{"formula": "trigonal Fe₃Co₂Ni", "sg": "P3̄m1, trigonal", "xc": "DFT (PBEsol)", "lattice parameter a [Å]": 3.956, "lattice parameter c [Å]": 4.845, "ρ [g/cc]": 8.699, "mean NN distance [Å]": 2.412, "minimum first-shell distance around Ni [Å]": 2.423, "maximum first-shell Ni–neighbour separation r_max [Å]": 2.431}
{"formula": "tetragonal HfZr₂NbO₈", "sg": "I4̄, tetragonal", "case": "-2% uniaxial strain along [001]", "xc": "DFT (PBE)", "lattice parameter a [Å]": 5.113, "lattice parameter c [Å]": 10.28, "ρ [g/cc]": 7.194, "mean NN distance [Å]": 2.040, "minimum first-shell distance around Nb [Å]": 1.983, "maximum first-shell Nb–neighbour separation r_max [Å]": 1.983}
{"formula": "tetragonal Cu₂InGaSe₄", "sg": "I4̄, tetragonal", "case": "+1.5% biaxial strain in the (001) plane", "xc": "DFT (PBE)", "lattice parameter a [Å]": 5.862, "lattice parameter c [Å]": 11.35, "ρ [g/cc]": 5.343, "mean NN distance [Å]": 2.480, "minimum first-shell distance around Se [Å]": 2.446, "maximum first-shell Se–neighbour separation r_max [Å]": 2.648}
{"formula": "trigonal W₂MoN₃", "sg": "P3m1, trigonal", "xc": "DFT (PBE)", "lattice parameter a [Å]": 2.930, "lattice parameter c [Å]": 19.18, "ρ [g/cc]": 11.78, "mean NN distance [Å]": 1.997, "minimum first-shell distance around Mo [Å]": 1.983, "maximum first-shell Mo–neighbour separation r_max [Å]": 2.060}
{"formula": "BC2N", "sg": "P2221", "xc": "DFT (PBEsol)", "lattice parameter a [Å]": 3.583, "b-axis lattice constant [Å]": 3.633, "lattice parameter c [Å]": 3.588, "ρ [g/cc]": 3.473, "mean NN distance [Å]": 1.548}
{"formula": "hexagonal RbSn₃VO₉", "sg": "P6̄c2, hexagonal", "xc": "PBE+U", "lattice parameter a [Å]": 7.482, "lattice parameter c [Å]": 10.63}
{"formula": "monoclinic ordered Mg₅Al₁.₅In₀.₅", "sg": "Cm, monoclinic", "xc": "DFT (PBE)", "lattice parameter a [Å]": 15.53, "b-axis lattice constant [Å]": 6.110, "lattice parameter c [Å]": 7.268, "ρ [g/cc]": 2.371, "mean NN distance [Å]": 2.900, "conventional-cell β [degrees]": 117.0}
{"formula": "monoclinic Ca₄Fe₃C₅", "sg": "C2/m, monoclinic", "xc": "DFT (PBE)", "lattice parameter a [Å]": 11.30, "b-axis lattice constant [Å]": 3.681, "lattice parameter c [Å]": 9.980, "conventional-cell β [degrees]": 111.9}
{"formula": "tetragonal Sn₂HfTiO₆", "sg": "P4/mmm, tetragonal", "xc": "DFT (PBEsol)", "lattice parameter a [Å]": 4.017, "lattice parameter c [Å]": 7.946, "ρ [g/cc]": 7.251, "mean NN distance [Å]": 2.123}
{"formula": "rhombohedral SnGe₄STe₄", "sg": "R3m, rhombohedral", "case": "+1.5% uniaxial strain along [11-20]", "xc": "rev-vdW-DF2", "lattice parameter a [Å]": 4.195, "lattice parameter c [Å]": 53.17, "ρ [g/cc]": 5.796, "mean NN distance [Å]": 2.818, "minimum first-shell distance around Te [Å]": 2.835, "maximum first-shell Te–neighbour separation r_max [Å]": 3.225}
{"formula": "trigonal NbWMo", "sg": "P3m1, trigonal", "case": "-2% biaxial strain in the (0001) plane", "xc": "DFT (PBEsol)", "lattice parameter a [Å]": 4.394, "lattice parameter c [Å]": 2.828, "ρ [g/cc]": 13.09, "mean NN distance [Å]": 2.701, "minimum first-shell distance around Mo [Å]": 2.699, "maximum first-shell Mo–neighbour separation r_max [Å]": 2.828}
{"formula": "tetragonal CaPbTi₂O₆", "sg": "P4/mmm, tetragonal", "xc": "DFT (PBEsol)", "lattice parameter a [Å]": 5.498, "lattice parameter c [Å]": 3.885, "ρ [g/cc]": 6.207, "mean NN distance [Å]": 2.102, "minimum first-shell distance around Ca [Å]": 2.719, "maximum first-shell Ca–neighbour separation r_max [Å]": 2.749}
{"formula": "BaNi2As4", "sg": "Fddd", "xc": "DFT (PBE)", "lattice parameter a [Å]": 5.720, "b-axis lattice constant [Å]": 10.31, "lattice parameter c [Å]": 20.38}
{"formula": "monoclinic MnVAs₂Br₂", "sg": "Pm, monoclinic", "case": "at 0.5 GPa", "xc": "DFT (PBEsol)", "lattice parameter a [Å]": 5.736, "b-axis lattice constant [Å]": 3.430, "lattice parameter c [Å]": 6.065, "ρ [g/cc]": 5.782, "mean NN distance [Å]": 2.432, "minimum first-shell distance around As [Å]": 2.365}
{"formula": "trigonal Be₃CS", "sg": "P3m1, trigonal", "case": "-1.2% biaxial strain in the (0001) plane", "xc": "PBE+D3(BJ)", "lattice parameter a [Å]": 3.085, "lattice parameter c [Å]": 5.988, "ρ [g/cc]": 2.392, "mean NN distance [Å]": 1.888, "minimum first-shell distance around Be [Å]": 1.844, "maximum first-shell Be–neighbour separation r_max [Å]": 2.363}
{"formula": "monoclinic K₂Cr₆O₁₃", "sg": "C2/m, monoclinic", "xc": "PBE+U", "lattice parameter a [Å]": 15.34, "b-axis lattice constant [Å]": 3.896, "lattice parameter c [Å]": 8.949, "conventional-cell β [degrees]": 99.70}
{"formula": "orthorhombic CaZn₂Cu₃", "sg": "Cmmm, orthorhombic", "xc": "r2SCAN meta-GGA", "lattice parameter a [Å]": 5.223, "b-axis lattice constant [Å]": 8.818, "lattice parameter c [Å]": 4.086, "ρ [g/cc]": 6.379, "mean NN distance [Å]": 2.592, "minimum first-shell distance around Ca [Å]": 2.978}
{"formula": "orthorhombic WCoSi", "sg": "Amm2, orthorhombic", "case": "-0.8% uniaxial strain along [010]", "xc": "DFT (PBE)", "lattice parameter a [Å]": 7.580, "b-axis lattice constant [Å]": 4.805, "lattice parameter c [Å]": 8.109, "ρ [g/cc]": 12.18, "mean NN distance [Å]": 2.422, "minimum first-shell distance around Co [Å]": 2.254}
{"formula": "Eu3Pt7B2", "sg": "R-3m", "xc": "PBE+U", "lattice parameter a [Å]": 5.611, "lattice parameter c [Å]": 23.19, "experimental value": "a = 5.548, c = 22.896 Å (293 K, diffraction)"}
{"formula": "hexagonal NbMoS₄", "sg": "P6̄m2, hexagonal", "xc": "PBE+D3(BJ)", "lattice parameter a [Å]": 3.223, "lattice parameter c [Å]": 11.95, "ρ [g/cc]": 4.898, "mean NN distance [Å]": 2.432, "minimum first-shell distance around Mo [Å]": 2.414, "maximum first-shell Mo–neighbour separation r_max [Å]": 2.414}
{"formula": "tetragonal Pr₃LaCo₈P₈", "sg": "P4/mmm, tetragonal", "xc": "DFT (PBE)", "lattice parameter a [Å]": 3.800, "lattice parameter c [Å]": 21.73}
{"formula": "orthorhombic CoNiSi₂", "sg": "Pmn2₁, orthorhombic", "xc": "DFT (PBEsol)", "lattice parameter a [Å]": 3.123, "b-axis lattice constant [Å]": 5.180, "lattice parameter c [Å]": 5.731, "ρ [g/cc]": 6.226, "mean NN distance [Å]": 2.256, "minimum first-shell distance around Co [Å]": 2.269}
{"formula": "Be2Tm2Cr5B2", "sg": "C2/m", "xc": "DFT (PBE)", "lattice parameter a [Å]": 11.24, "b-axis lattice constant [Å]": 4.827, "lattice parameter c [Å]": 6.692, "conventional-cell β [degrees]": 126.5}
{"formula": "rhombohedral ZrNb₄C₂N₃", "sg": "R3m, rhombohedral", "case": "+1.6% biaxial strain in the (0001) plane", "xc": "DFT (PBEsol)", "lattice parameter a [Å]": 3.193, "lattice parameter c [Å]": 37.97, "ρ [g/cc]": 7.858, "mean NN distance [Å]": 2.215, "minimum first-shell distance around Nb [Å]": 2.186, "maximum first-shell Nb–neighbour separation r_max [Å]": 2.270}
{"formula": "CdHgZn2S4", "sg": "P3m1", "case": "+1% biaxial strain in the (0001) plane", "xc": "r2SCAN meta-GGA", "lattice parameter a [Å]": 4.006, "lattice parameter c [Å]": 13.14, "ρ [g/cc]": 5.200, "mean NN distance [Å]": 2.414, "minimum first-shell distance around Zn [Å]": 2.325, "maximum first-shell Zn–neighbour separation r_max [Å]": 2.414}
{"formula": "trigonal SnSeTe", "sg": "P3m1, trigonal", "case": "at 2 GPa", "xc": "PBE+D3(BJ)", "lattice parameter a [Å]": 4.086, "lattice parameter c [Å]": 5.439, "ρ [g/cc]": 6.870, "mean NN distance [Å]": 2.874}
{"formula": "Ca2Cr2SiO7", "sg": "P-421m", "xc": "PBE+U", "lattice parameter a [Å]": 7.685, "lattice parameter c [Å]": 5.497}
{"formula": "orthorhombic Pb₂InNbO₆", "sg": "Amm2, orthorhombic", "case": "+2% biaxial strain in the (100) plane", "xc": "DFT (PBE)", "lattice parameter a [Å]": 8.035, "b-axis lattice constant [Å]": 6.140, "lattice parameter c [Å]": 6.288, "ρ [g/cc]": 7.688, "mean NN distance [Å]": 2.052, "minimum first-shell distance around O [Å]": 1.841}
{"formula": "orthorhombic IrMoO₅", "sg": "Amm2, orthorhombic", "case": "+1.2% biaxial strain in the (001) plane", "xc": "r2SCAN meta-GGA", "lattice parameter a [Å]": 3.808, "b-axis lattice constant [Å]": 3.969, "lattice parameter c [Å]": 12.33, "ρ [g/cc]": 6.564, "mean NN distance [Å]": 1.900, "minimum first-shell distance around Ir [Å]": 1.904}
{"formula": "monoclinic Fe₇Co", "sg": "P2/m, monoclinic", "case": "-0.8% biaxial strain in the (100) plane", "xc": "DFT (PBE)", "lattice parameter a [Å]": 2.477, "b-axis lattice constant [Å]": 3.980, "lattice parameter c [Å]": 9.252, "ρ [g/cc]": 8.219, "mean NN distance [Å]": 2.440, "minimum first-shell distance around Co [Å]": 2.438}
{"formula": "SnGe3O8", "sg": "P2", "case": "-2% uniaxial strain along [001]", "xc": "DFT (PBEsol)", "lattice parameter a [Å]": 4.477, "b-axis lattice constant [Å]": 5.473, "lattice parameter c [Å]": 4.813, "ρ [g/cc]": 6.543, "mean NN distance [Å]": 1.877, "minimum first-shell distance around O [Å]": 1.842}
{"formula": "trigonal Pt₆GeSi₂", "sg": "P31m, trigonal", "xc": "DFT (PBEsol)", "lattice parameter a [Å]": 6.606, "lattice parameter c [Å]": 3.517, "ρ [g/cc]": 16.23, "mean NN distance [Å]": 2.430, "minimum first-shell distance around Pt [Å]": 2.366, "maximum first-shell Pt–neighbour separation r_max [Å]": 2.880}